Calculated properties

r²SCAN predicts that Ag2O3 (Fdd2) has a unit-cell edge length a of 10.51 angstrom, a cell parameter along the b axis of 12.92 angstrom, a c-axis lattice parameter of 3.681 angstrom, a mass density of 7.012 g/cm3, a ⟨d_NN⟩ of 1.984 angstrom and a shortest bond length from Ag to its first coordination sphere of 1.962 angstrom. Experiment gives Ag2O3 (Fdd2) a = 10.49, b = 12.869, c = 3.664 Å (diffraction, on the paper's own axes) and a density of 7.084 g/cm³.

r²SCAN+D3(BJ) predicts that C20H10N2 (P-1) (at 2 GPa) has a unit-cell edge length a of 3.593 angstrom, a cell parameter along the b axis of 12.21 angstrom, a c-axis lattice parameter of 13.08 angstrom, a mass density of 1.617 g/cm3, a ⟨d_NN⟩ of 1.169 angstrom and a shortest bond length from C to its first coordination sphere of 1.078 angstrom. In the lab, C20H10N2 (P-1) shows a = 3.79, b = 12.861, c = 13.503 Å (100 K, X-ray diffraction, on the paper's own axes).

r²SCAN predicts that Cu4Ag3InCo2 (Amm2) has a unit-cell edge length a of 4.003 angstrom, a cell parameter along the b axis of 4.000 angstrom, a c-axis lattice parameter of 17.72 angstrom, a mass density of 9.486 g/cm3 and a ⟨d_NN⟩ of 2.576 angstrom.

r²SCAN predicts that trirutile Ta2CuO6 has a unit-cell edge length a of 4.774 angstrom, a c-axis lattice parameter of 9.037 angstrom, a mass density of 8.410 g/cm3, a ⟨d_NN⟩ of 1.989 angstrom, a shortest bond length from Cu to its first coordination sphere of 2.066 angstrom and a longest Cu bond length in the first coordination shell of 2.117 angstrom.

r²SCAN predicts that Cu2Co2Hf3 (I4/mmm) (at 3 GPa) has a unit-cell edge length a of 3.179 angstrom, a c-axis lattice parameter of 21.03 angstrom, a mass density of 12.19 g/cm3, a ⟨d_NN⟩ of 2.632 angstrom and a mean distance between the hafnium site and the 14 closest atoms of 2.943 angstrom.

r²SCAN predicts that Ni3RuGe2Si2 (Amm2) has a unit-cell edge length a of 3.075 angstrom, a cell parameter along the b axis of 6.732 angstrom, a c-axis lattice parameter of 9.719 angstrom, a mass density of 7.900 g/cm3, a ⟨d_NN⟩ of 2.366 angstrom and a shortest bond length from Ge to its first coordination sphere of 2.375 angstrom.

r²SCAN gives Mo4V3 (I4/mmm) (+0.75% biaxial strain in the (110) plane) a unit-cell edge length a of 3.076 angstrom, a c-axis lattice parameter of 21.67 angstrom, a mass density of 8.690 g/cm3, a ⟨d_NN⟩ of 2.651 angstrom, a shortest bond length from V to its first coordination sphere of 2.643 angstrom and a longest V bond length in the first coordination shell of 2.693 angstrom.

HSE06 gives ordered Mg0.5Cd0.25Zn0.25Te (I-42m) (+2% biaxial strain in the (001) plane) a unit-cell edge length a of 6.540 angstrom, a c-axis lattice parameter of 24.91 angstrom, a mass density of 4.594 g/cm3, a ⟨d_NN⟩ of 2.740 angstrom, a shortest bond length from Te to its first coordination sphere of 2.690 angstrom and a longest Te bond length in the first coordination shell of 2.844 angstrom.

PBEsol gives Bi2Eu2Yb2O (I4/mmm) (+3% biaxial strain in the (001) plane) a unit-cell edge length a of 4.801 angstrom, a c-axis lattice parameter of 16.28 angstrom, a mass density of 9.591 g/cm3, a ⟨d_NN⟩ of 2.708 angstrom, a shortest bond length from Bi to its first coordination sphere of 3.270 angstrom and a longest Bi bond length in the first coordination shell of 3.417 angstrom.

PBEsol gives AuUCsSe3 (Cmcm) a unit-cell edge length a of 4.124 angstrom, a cell parameter along the b axis of 15.84 angstrom, a c-axis lattice parameter of 10.54 angstrom, a mass density of 7.768 g/cm3 and a ⟨d_NN⟩ of 2.778 angstrom.

HSE06 gives Hf4Y3LaO14 (R-3m) (-0.5% biaxial strain in the (0001) plane) a unit-cell edge length a of 7.388 angstrom, a c-axis lattice parameter of 18.25 angstrom, a mass density of 7.759 g/cm3, a ⟨d_NN⟩ of 2.111 angstrom, a shortest bond length from Y to its first coordination sphere of 2.232 angstrom and a longest Y bond length in the first coordination shell of 2.528 angstrom.

PBEsol gives SnCo2Ni5 (I4/mmm) (at 2.5 GPa) a unit-cell edge length a of 3.565 angstrom, a c-axis lattice parameter of 14.23 angstrom, a mass density of 9.731 g/cm3, a ⟨d_NN⟩ of 2.442 angstrom, a shortest bond length from Sn to its first coordination sphere of 2.521 angstrom and a longest Sn bond length in the first coordination shell of 2.615 angstrom.